Simulation summary

## monoclinic Al2 As8 B5 Sc1 (space group #8)
LDA results
calculated minimum direct band gap: 0.169 eV

## rhombohedral Ge3 Si12 Sn1 (space group #160), ε_biax = +1.5% in the (0001) plane
GFN1-xTB (tight binding) results
remark: doubtful: the gap is so narrow that the bands may be crossed or inverted
calculated minimum direct band gap: 0.753 eV

## PbFe2TiO6 (space group R3)
PW91 results
calculated minimum direct band gap: 0.910 eV

## rhombohedral Ag1 Li1 O6 Ta2 (space group #155), ε_biax = -1.5% in the (0001) plane
HSE06@PBE results
calculated minimum direct band gap: 3.882 eV

## zinc-blende SiGe
HSE06+SOC results
calculated minimum direct band gap: 2.177 eV

## CuAu-ordered GaAlN2 (space group P-4m2), -0.5% biaxial strain in the (110) plane
HSE06@PBE results
calculated minimum direct band gap: 3.973 eV

## YGaP2 (space group P-4m2)
r²SCAN results
calculated minimum direct band gap: 0.753 eV

## BeY3PS4 (space group P-43m), on the lattice of BeSc3PS4
HSE06 results
calculated minimum direct band gap: 2.446 eV

## chalcopyrite cadmium germanium arsenide
HSE06 results
calculated minimum direct band gap: 0.257 eV
observed: band gap 0.53 eV

## YGa2AlN4 (space group Pm), +1.6% uniaxial strain along [100], other dimensions held
HSE06@PBE results
calculated minimum direct band gap: 3.052 eV

## cubic O6 Sr2 Ti1 Zr1 (space group #225), at the lattice parameters of Ba2ZrTiO6
PBEsol results
calculated minimum direct band gap: 2.308 eV

## MgZn3O4 (space group Pm)
PBEsol results
calculated minimum direct band gap: 1.161 eV
observed: Mg0.25Zn0.75O (alloy, wurtzite, P63mc): band gap 3.8 eV (film, 300 K, optical absorption)

## β-Li2SO4 (space group P21/c), -2% uniaxial strain along [010]
HSE06@PBE results
calculated minimum direct band gap: 7.997 eV

## Sb4Se3SI4 (space group Pm)
PBE0@PBE results
calculated minimum direct band gap: 2.640 eV

## Ge4 S3 Se1, atomically thin sheet, at the lattice parameters of Sn4S3Se
HSE06 results
calculated minimum direct band gap: 1.917 eV

## tetragonal Al1 O6 Pb2 Ta1 (space group #123), ε_biax = +0.5% in the (001) plane
HSE06@PBE results
calculated minimum direct band gap: 2.962 eV

## rhombohedral K1 Li1 O6 Ta2 (space group #146), ε_biax = +1.5% in the (0001) plane
PBEsol results
calculated minimum direct band gap: 2.544 eV

## tetragonal K1 La1 O6 Sn2 (space group #123)
HSE06 results
calculated minimum direct band gap: 3.746 eV

## trigonal H2 Mg4 O5 (space group #164), +1.5% strain along the [1-100] axis, no transverse cell relaxation
HSE06@PBE results
calculated minimum direct band gap: 6.007 eV

## cubic Ag1 F6 Ge1 K1 (space group #216)
PBE+D3(BJ) results
calculated minimum direct band gap: 2.131 eV

## Be3CdO4 (space group Amm2), on the lattice of Be3CuO4
r2SCAN+rVV10 results
calculated minimum direct band gap: 2.915 eV

## orthorhombic Hf3 O8 Zr1 (space group #47)
PBEsol results
calculated minimum direct band gap: 3.603 eV

## orthorhombic hafnium silicate (space group #65), uniaxially strained by +1.5% along [001]
PBE results
calculated minimum direct band gap: 1.885 eV

## MgCl2 (space group P42/mnm)
r²SCAN results
calculated minimum direct band gap: 5.536 eV
observed: MgCl2 (R-3m): band gap 9.2 eV

## ZrSiC2 (space group P3m1)
PBE results
calculated minimum direct band gap: 0.781 eV

## tetragonal Ba2 O6 Ti1 Zr1 (space group #123), +1.6% strain along the [110] axis, no transverse cell relaxation
PBEsol results
calculated minimum direct band gap: 1.925 eV

## Ge1 Se1 Sn1 Te1, atomically thin sheet, uniaxially strained by +3% along a shortest lattice vector
HSE06@PBE results
calculated minimum direct band gap: 1.125 eV

## w-aluminum nitride
WC results
calculated minimum direct band gap: 4.212 eV
observed: band gap 6.2 eV (2H, 300 K)

## tetragonal O6 Pb2 Sn1 Ti1 (space group #99), P4mm symmetry prior to optimization
GW (G0W0 from PBE) results
calculated minimum direct band gap: 3.678 eV

## 3R-MoSe2 (space group R3m), +1.5% biaxial strain in the (0001) plane
r2SCAN0 results
calculated minimum direct band gap: 2.515 eV
observed: unstrained MoSe2 (P63/mmc): smallest direct gap 1.54 eV (spectroscopic ellipsometry)

## monoclinic Ga4 Se7 Sn1 (space group #7), uniaxially strained by +0.5% along [001]
HSE06@PBE results
calculated minimum direct band gap: 2.591 eV
observed: unstrained Ga4 Se7 Sn1 (Pc): band gap 2.55 eV

## layered hexagonal scandium nitride
GW (G0W0 from PBE) results
calculated minimum direct band gap: 2.228 eV
observed: ScN (rock-salt, Fm-3m): smallest direct gap 2.1 eV